Computed values

[r2SCAN+rVV10] monoclinic FePS3 (C2/m) (remark: not the ground state): average volume per atom = 19.3 Å³/atom; vs observed: volume = 19.73 Å³/atom (diffraction)
[EAM (force field)] orthorhombic Co2PtPd (Cmmm), +2% uniaxial deformation along [001]: average volume per atom = 13.0 Å³/atom
[SevenNet-0 (machine-learned potential)] rhombohedral NiAl4 (R-3m): average volume per atom = 14.9 Å³/atom
[r2SCAN meta-GGA] LiNbO3-type InFeO3, +1% (11-20) biaxial strain (remark: not the ground state): average volume per atom = 11.6 Å³/atom; vs observed: unstrained InFeO3 (P63/mmc): volume = 11.67 Å³/atom (296 K, diffraction)
[rev-vdW-DF2] hexagonal FeBN2 (P-6m2): average volume per atom = 10.7 Å³/atom
[revPBE] hexagonal YRu3Al2 (P6/mmm): average volume per atom = 17.4 Å³/atom
[DFT (PBE)] kappa-phase Zr9Mo4Ni: average volume per atom = 20.2 Å³/atom
[PET-OMat-S (machine-learned potential)] W3Mo5N8 (P-3m1), -2% uniaxial strain along [1-100]: average volume per atom = 10.1 Å³/atom
[SevenNet-l3i5+D3(BJ) (machine-learned potential)] tetragonal Cu10Hg2Sb4S13 (I-42m): average volume per atom = 19.2 Å³/atom
[PET-OMat-S (machine-learned potential)] trigonal InB2Sb2As (P3m1), 6 GPa: average volume per atom = 20.2 Å³/atom
[PET-OMAD-S (machine-learned potential)] monoclinic Au3In2Bi (C2/m): average volume per atom = 21.7 Å³/atom
[r2SCAN meta-GGA] KLuSn2O6 (Amm2), at 1.5 GPa: average volume per atom = 13.1 Å³/atom